Formula & Space group & System & experiment & Method & Result \\
\hline
NbIrCu4 & F-43m & - & - & MACE-MPA-0 (machine-learned potential) & frequency of the lowest Γ-point optical mode (negative values denote imaginary frequencies) 97.96 cm-1 \\
Ni$_{2}$In$_{3}$ & P$\bar{3}$m1, trigonal & +1.6% uniaxial deformation along [11$\bar{2}$0] & - & r²SCAN & frequency of the lowest Γ-point optical mode (negative values denote imaginary frequencies) 108.3 cm-1 \\
ZnY$_{3}$N & Pmmm, orthorhombic & - & - & PET-OMat-S (machine-learned potential) & frequency of the lowest Γ-point optical mode (negative values denote imaginary frequencies) 68.55 cm-1 \\
Ba$_{2}$In & I4/mcm, tetragonal & - & - & r²SCAN & frequency of the lowest Γ-point optical mode (negative values denote imaginary frequencies) -54.67 cm-1 \\
ScPd$_{5}$Al$_{4}$ & P4/mmm, tetragonal & - & - & PET-OMat-S (machine-learned potential) & frequency of the lowest Γ-point optical mode (negative values denote imaginary frequencies) 55.47 cm-1 \\
HfSn$_{3}$O$_{8}$ & P$\bar{4}$m2, tetragonal & -1.5% [001] uniaxial strain, lateral dimensions fixed & - & GGA-PBEsol & frequency of the lowest Γ-point optical mode (negative values denote imaginary frequencies) 40.93 cm-1; average high-frequency dielectric constant 4.152; direction-averaged n(0) 2.038; extraordinary minus ordinary refractive index 0.018 \\
TiVCo$_{2}$Sb$_{2}$ & P$\bar{4}$m2, tetragonal & - & - & MACE-MPA-0 (machine-learned potential) & frequency of the lowest Γ-point optical mode (negative values denote imaginary frequencies) 108.0 cm-1 \\
SrAs & Immm, orthorhombic & - & - & vdW-DF3-opt2 & frequency of the lowest Γ-point optical mode (negative values denote imaginary frequencies) 81.30 cm-1 \\
2H-MoTe2 & P63/mmc & +2% uniaxial strain along [11-20] & unstrained MoTe2 (P63/mmc): thermal conductivity 19 W/(m K) (single crystal, in the basal plane, 300 K, beam-offset TDTR) & rev-vdW-DF2 & frequency of the lowest Γ-point optical mode (negative values denote imaginary frequencies) 24.13 cm-1; mean phonon thermal conductivity κ$_{ph}$ at a temperature of 300 K 15.59 W/mK; 300 K lattice thermal conductivity (LTC) transverse to the c axis 22.25 W/mK; average κ$_{L}$ at room temperature (isotopically pure) 16.57 W/mK \\
HfTiZn & P4/nmm, tetragonal & - & - & HSE & frequency of the lowest Γ-point optical mode (negative values denote imaginary frequencies) 96.41 cm-1 \\
TiMoC$_{2}$ & R3m, rhombohedral & - & - & GGA-PBEsol & frequency of the lowest Γ-point optical mode (negative values denote imaginary frequencies) 231.5 cm-1 \\
BaPdSnSi2 & I4mm & +3% shear strain between [001] and [110] & - & GGA-PBEsol & frequency of the lowest Γ-point optical mode (negative values denote imaginary frequencies) 84.58 cm-1 \\
SrSiO3 & P212121 & - & - & rigid-ion Morse (force field) & frequency of the lowest Γ-point optical mode (negative values denote imaginary frequencies) 33.98 cm-1 \\
KPtO6I & P312 & - & - & GGA-PBEsol & frequency of the lowest Γ-point optical mode (negative values denote imaginary frequencies) 102.4 cm-1; average high-frequency dielectric constant 4.255; direction-averaged n(0) 2.063; extraordinary minus ordinary refractive index -0.673 \\
ordered LaTa$_{0.5}$Nb$_{1.5}$Ir$_{2}$ & C222, orthorhombic & - & - & PET-OMat-S (machine-learned potential) & frequency of the lowest Γ-point optical mode (negative values denote imaginary frequencies) 60.87 cm-1 \\
AlBiSe & P2$_{1}$/m, monoclinic & +2.4% [010] uniaxial strain, lateral dimensions fixed & - & r²SCAN+D3(BJ) & frequency of the lowest Γ-point optical mode (negative values denote imaginary frequencies) 50.30 cm-1 \\
ordered SnS$_{0.25}$Se$_{0.25}$Te$_{0.5}$ & Pm, monoclinic & - & - & r²SCAN+rVV10 & frequency of the lowest Γ-point optical mode (negative values denote imaginary frequencies) 29.34 cm-1 \\
Si-III & - & (110)-plane biaxial strain: +1.5% & - & SCC-DFTB (tight binding) & frequency of the lowest Γ-point optical mode (negative values denote imaginary frequencies) 171.7 cm-1 \\
MgCuAl4 & C2/m & on the lattice of MgAgAl4 & - & GGA-PBEsol & frequency of the lowest Γ-point optical mode (negative values denote imaginary frequencies) 40.44 cm-1 \\
ordered AlOI$_{0.75}$Br$_{0.25}$ & Cm, monoclinic & using the Sc$_{4}$O$_{4}$I$_{3}$Br cell parameters & - & SevenNet-0+D3(BJ) (machine-learned potential) & frequency of the lowest Γ-point optical mode (negative values denote imaginary frequencies) -160.6 cm-1 \\
PtTe & R$\bar{3}$m, rhombohedral & (0001)-plane biaxial strain: +0.8% & - & rVV10 & frequency of the lowest Γ-point optical mode (negative values denote imaginary frequencies) 78.83 cm-1 \\
TiSn$_{2}$Se$_{6}$ & C2/m, monoclinic & -3.6% uniaxial deformation along [010] & - & rVV10 & frequency of the lowest Γ-point optical mode (negative values denote imaginary frequencies) 28.90 cm-1 \\
Zr$_{2}$InN MAX phase & - & - & - & GGA-PBEsol & frequency of the lowest Γ-point optical mode (negative values denote imaginary frequencies) 66.10 cm-1 \\
MgO & P4$_{2}$/mnm, tetragonal & - & MgO (periclase, Fm-3m): refractive index 1.74 (visible light); MgO (rocksalt, Fm-3m): electronic permittivity 2.95 (single crystal, 295 K, infrared reflectance) & r²SCAN+D3(BJ)-ATM & frequency of the lowest Γ-point optical mode (negative values denote imaginary frequencies) 106.6 cm-1; average high-frequency dielectric constant 2.758; direction-averaged n(0) 1.661; extraordinary minus ordinary refractive index -0.014 \\
ScNiAs & F-43m & - & - & AM05 & frequency of the lowest Γ-point optical mode (negative values denote imaginary frequencies) 223.2 cm-1 \\
AlGa$_{2}$Ge & P4/mmm, tetragonal & - & - & r²SCAN & frequency of the lowest Γ-point optical mode (negative values denote imaginary frequencies) -61.11 cm-1 \\
RuZn$_{2}$Ga & P6$_{3}$/mmc, hexagonal & - & - & GGA-PBEsol & frequency of the lowest Γ-point optical mode (negative values denote imaginary frequencies) 63.44 cm-1; ρ$_{ph}$(300 K) in the ab plane 26.70 μΩ cm; phonon-limited electrical resistivity ρ$_{c}$ at room temperature 46.71 μΩ cm; electron-phonon coupling strength λ 0.652; electronic mean free path at room temperature 4.170 nm \\
Ti$_{5}$VC$_{3}$ & P31m, trigonal & - & - & PET-OMAD-S (machine-learned potential) & frequency of the lowest Γ-point optical mode (negative values denote imaginary frequencies) 234.7 cm-1 \\
TaTe$_{4}$ & P4/mcc, tetragonal & - & - & vdW-DF3-opt1 & frequency of the lowest Γ-point optical mode (negative values denote imaginary frequencies) 48.63 cm-1 \\
ordered Na$_{2}$PtSTe$_{0.5}$Se$_{0.5}$ & Cm, monoclinic & - & - & GGA-PBEsol & frequency of the lowest Γ-point optical mode (negative values denote imaginary frequencies) 30.52 cm-1 \\
HfVGe$_{4}$ & C2/m, monoclinic & - & - & GGA-PBEsol & frequency of the lowest Γ-point optical mode (negative values denote imaginary frequencies) 109.0 cm-1 \\
SnSO & P2$_{1}$2$_{1}$2, orthorhombic & using the PbSO cell parameters & - & rVV10 & frequency of the lowest Γ-point optical mode (negative values denote imaginary frequencies) 46.33 cm-1 \\